Computed values

According to DFT (PBEsol), monoclinic AlLu₂NbO₇ (Cm) has an E_form of -3.24 eV atom⁻¹.

At the OFR2 level, cubic Co₂Ta (Fd3̄m) (treated as non-magnetic) shows a V/N of 12.2 A^3/atom. As measured, Co2Ta (Fd-3m) has a volume of 12.59 Å³/atom (diffraction).

At the MVS level, cubic IrMn₇ (Fm3̄m) (uniaxial strain ε = +1% along [001]) (remark: doubtful: the cells may be in different spin or electronic states, so their differences needn't come from the stated change) shows a net magnetic moment μ of 1.69 μB/atom.

At the rev-vdW-DF2 level, monoclinic phosphoric acid (Cm) shows a calculated bandgap energy of 5.57 eV.

At the PET-OMat-S (machine-learned potential) level, tetragonal Al₂PtTi (P4/mmm) shows a C44 of 82.71 GPa, a Voigt-Reuss-Hill Poisson ratio ν_VRH of 0.307, a polycrystalline longitudinal sound velocity of 5.265 km s⁻¹, a vt (polycrystal) of 2.779 km s⁻¹ and a Debye characteristic temperature from elastic data of 372.7 K.

At the hybrid DFT (HSE06) level, triclinic F₂KO₈RbSe₂ (P1) ((010) plane strained biaxially by -3%) shows a calculated bandgap energy of 5.68 eV.

At the DFT (r2SCAN) level, ZrTiO4 (Pmmm) (+1.2% uniaxial strain along [010]) shows an a-axis length of 3.113 angstrom, a b-axis length of 6.769 angstrom, a cell length c of 6.736 angstrom, a density of 4.752 g cm⁻³, a mean nearest-neighbour distance of 2.015 angstrom and a shortest O nearest-neighbour distance of 1.986 angstrom. Measurements on unstrained ZrTiO4 (orthorhombic, Pbcn) find a density of 5.06 g/cm³.

According to DFT (PBEsol), monoclinic CuMnNaSe₂ (Cm) has a V/N of 19.9 A^3/atom.

At the MS-PBEl level, AlB2N2P (Imm2) shows a V/N of 9.1 A^3/atom.

At the HSE06+D3 level, monoclinic C₆H₆INO (P2₁) (external pressure of 1 GPa) shows an a-axis length of 3.985 angstrom, a b-axis length of 8.928 angstrom, a cell length c of 9.140 angstrom, a density of 2.400 g cm⁻³, a mean nearest-neighbour distance of 1.191 angstrom and a shortest C nearest-neighbour distance of 1.080 angstrom.

At the PBEsol+DMFT level, rhombohedral N₂TiV (R3̄m) (uniaxial strain ε = +1.2% along [112̄0]) shows a largest long-lived d-shell local moment in the paramagnetic state of 0.807 μ_B, a maximum instantaneous local moment of a d shell of 1.952 μ_B and an effective mass enhancement of 1.920.

At the DFT (r2SCAN) level, orthorhombic CrHf₂MoN₂ (Amm2) shows a V/N of 13.4 A^3/atom.

At the DFT (r2SCAN) level, tetragonal AgIn₈ (I4/mmm) (external pressure of 4 GPa) shows an a-axis length of 9.338 angstrom, a cell length c of 4.805 angstrom, a density of 8.136 g cm⁻³, a mean nearest-neighbour distance of 3.045 angstrom, a shortest In nearest-neighbour distance of 3.038 angstrom and a longest center-to-vertex distance in the In coordination polyhedron of 3.330 angstrom.

According to SevenNet-l3i5 (machine-learned potential), Ga2GeSe5 (Cmcm) (remark: without LO-TO splitting) has an ω_max(Γ) of 266 cm⁻¹.

According to BLYP, orthorhombic Co₄Ge₂Si₂Ta₃ (Immm) has a density of states N(E) averaged over approximately EF ± 0.4 eV of 0.541 states/eV per atom.

At the DFT (r2SCAN) level, orthorhombic GeRu₅ (Cmmm) shows an a-axis length of 3.776 angstrom, a b-axis length of 11.60 angstrom, a cell length c of 3.787 angstrom, a density of 11.57 g cm⁻³, a mean nearest-neighbour distance of 2.609 angstrom and a shortest Ge nearest-neighbour distance of 2.674 angstrom.

At the DFT (r2SCAN) level, tetragonal Au₂O₄Zn (I4₁/a) shows a density of 10.34 g cm⁻³, a mean nearest-neighbour distance of 2.021 angstrom, an a-axis length of 5.672 angstrom, a cell length c of 10.45 angstrom and a mean Au-site bond distance (CN = 4) of 2.018 angstrom.

According to r2SCAN+D3(BJ), monoclinic C₂H₁₂F₆N₆Ti (C2/m) (external pressure of 4 GPa) has a calculated smallest valence-to-conduction band gap at the same k-point of 2.753 eV.

At the DFT (PBEsol) level, monoclinic Al₂GaIn₅Sb₈ (Cm) ((001) plane strained biaxially by +1%) shows a longest center-to-vertex distance in the Ga coordination polyhedron of 3.358 angstrom and a lattice strain perpendicular to the (001) planes of -0.168 %.

At the DFT (PBEsol) level, Ge6SiC (P3m1) (-3.6% biaxial strain in the (0001) plane) shows a V/N of 18.5 A^3/atom.

At the DFT (PBEsol) level, Cr (Im-3m) (+4.5% shear strain between [001] and [110]) shows a density of states N(E) averaged over approximately EF ± 0.2 eV of 0.700 states/eV per atom, an average electron speed at the Fermi level of 5.312 10⁵ m/s, a ΔE vs. the undeformed cell of 7.296 meV per atom and a stress in shear of 4.835 GPa.

At the hybrid DFT (HSE06) level, HfZrNi2Au (Cmmm) (+2% biaxial strain in the (001) plane) shows a calculated bandgap energy of 0.00 eV.

At the DFT (r2SCAN) level, trigonal AlCMoTi (P3̄m1) shows a density of states N(E) averaged over approximately EF ± 0.2 eV of 0.286 states/eV per atom.

At the HSEsol level, orthorhombic C₂CdV₅ (Immm) shows a calculated bandgap energy of 0.00 eV.